Computed values

formula & symmetry & system & measured & theory & theoretical E$_{gap}$ [eV] \\
\hline
orthorhombic Hf$_2$SrPbO$_6$ & No. 25 & - & - & PBEsol & 3.21 \\
YAsSe$_2$Te & - & two-dimensional (2D) nanosheet & - & HSE06 & 1.60 \\
CdZnO2 & P-4m2 & - & - & HSE06 & 1.42 \\
tetragonal BTiN$_2$Cl & No. 119 & at the lattice parameters of BZrN$_2$Cl & - & HSEsol & 1.98 \\
PbSO$_4$ & - & two-dimensional (2D) nanosheet & - & HSE06@PBE & 5.34 \\
rhombohedral AlBAsSb & No. 160 & - & - & r²SCAN+D3(BJ) & 0.96 \\
LiAlO2 & P41212 & - & - & optB88-vdW & 4.81 \\
beta-NaS & No. 194 & +3% (11$\bar{2}$0) biaxial strain & - & PBEsol & 1.07 \\
ordered CrICl$_{0.5}$Br$_{1.5}$ & - & two-dimensional (2D) nanosheet, in-plane strain: +1%, biaxial & - & HSE06 & 2.57 \\
TaO2H & P4/mmm & - & - & GW (G₀W₀@PBE) & 2.46 \\
trigonal ordered MoS$_{1.25}$Se$_{0.25}$Te$_{0.5}$ & No. 156 & -3% (0001) biaxial strain & - & SCAN & 0.00 \\
Na2ClF & P4/mmm & - & - & r²SCANh & 6.80 \\
clinopyroxene MgGeO3 & C2/c & +3.6% uniaxial strain along [001] & unstrained MgGeO3 (Pbca): optical gap = 5.68 eV (polycrystal, 295 K, diffuse reflectance) & LDA & 2.35 \\
1T-SnSe2 & P-3m1 & -1.5% uniaxial strain along [1-100] & unstrained SnSe2 (CdI2 type (C6), P-3m1): band gap = 1.0 eV (indirect) & GW (G₀W₀@PBEsol) & 0.66 \\
M'-YTaO4 & P2/c & started as P2/c & optical gap = 5.1 eV (at an unstated temperature, from absorption and luminescence, on a powder) & LDA & 3.82 \\
cubic SnZrSr$_2$O$_6$ & No. 225 & - & - & PBE & 3.94 \\
MgCdF4 & Cmmm & -3% biaxial strain in the (010) plane & - & PBEsol & 4.32 \\
trigonal ordered GaTe$_{0.5}$Se$_{0.25}$S$_{0.25}$ & No. 156 & - & - & HSE06 & 1.21 \\
tetragonal SrRbClI$_2$ & No. 123 & pressurized to 4 GPa & - & HSE06 & 4.77 \\
tetragonal Ag$_2$Cd$_3$ & No. 123 & - & - & PBEsol & 0.00 \\
hexagonal AlBP$_2$ & No. 187 & pressurized to 4.5 GPa & - & LDA & 0.00 \\
rhombohedral ordered AlAs$_{0.5}$Sb$_{0.5}$ & No. 160 & uniaxial [11$\bar{2}$0] strain of +3%, laterally clamped & - & GLLB-SC & 0.88 \\
orthorhombic PtSi & - & uniaxial strain ∥ [010]: +2% & unstrained PtSi (B31, Pnma): band gap = 0 eV (a metal, no gap) & PBE & 0.00 \\
tetragonal WSiC$_2$ & No. 122 & - & - & PBEsol & 0.00 \\